1. antiperovskite SnBa3O: PET-OMAD-S (machine-learned potential) cell volume per atom 31.6 A^3/atom; vs observed: volume 32.34 Å³/atom (diffraction)
2. RaSnF6 (space group R-3), at 12 GPa: GGA-PBEsol (remark: without LO-TO splitting) ω_max(Γ) 586 cm^-1
3. chalcopyrite SnZnP2: GGA-PBEsol (remark: without LO-TO splitting) ω_max(Γ) 350 cm^-1
4. Cu3In (space group P-6m2, hexagonal): mBEEF ΔEf 0.21 eV atom⁻¹
5. CoFeMn2Y2Ge4 (space group C222, orthorhombic): r²SCAN (remark: without LO-TO splitting) ω_max(Γ) 276 cm^-1
6. InBi2Se4Cl (space group C2/m, monoclinic): GGA-PBEsol cell volume per atom 25.5 A^3/atom
7. Ge3Se4O2 (space group P1), +2.4% biaxial strain in the (010) plane, other dimensions held: GGA-PBEsol strain energy per atom 6.332 meV/atom, avg. in-plane stress (+ = tension) 1.765 GPa
8. GaAl3Y4O12 (space group P-1, triclinic): GGA-PBEsol cell volume per atom 10.3 A^3/atom
9. MgPdAgIn (space group F-43m): MACE-MPA-0 (machine-learned potential) (remark: without LO-TO splitting) ω_max(Γ) 201 cm^-1
10. ZnPdLaGe2 (space group I-4m2, tetragonal): SevenNet-l3i5 (machine-learned potential) (remark: without LO-TO splitting) ω_max(Γ) 217 cm^-1
11. Al5Ta (space group P4/mmm, tetragonal): GGA-PBEsol ρλ figure of merit for c-axis transport 9.082 10⁻¹⁶ Ω m²
12. CrInO2 (space group R-3m, rhombohedral), +1.5% equibiaxial strain in (11-20): DFT-LDA (remark: doubtful) spin polarization near EF 71.14 %